First-principles data

Experiment gives VO2 (monoclinic M1, P21/c) a bulk modulus of 213 GPa (300 K, high-pressure powder XRD).
Q: What does vdW-DF2 give for VO2 (Fm-3m) (on the lattice of WO2)?
A: The K$_{0}$ is 122 GPa.

Task: estimate the MACE-MPA-0 (machine-learned potential) result for Ca$_{2}$Ni$_{6}$GaC (R-3m, #166).
Answer: K$_{0}$ 107 GPa

Task: estimate the SevenNet-0 (machine-learned potential) result for Hg3ZnS2Te2 (P3m1) (on the lattice of Cd3ZnS2Te2).
Answer: K$_{0}$ 44 GPa

Q: What does r2SCAN give for As$_{4}$Te$_{3}$ (R-3m, #166)?
A: The K$_{0}$ is 33 GPa.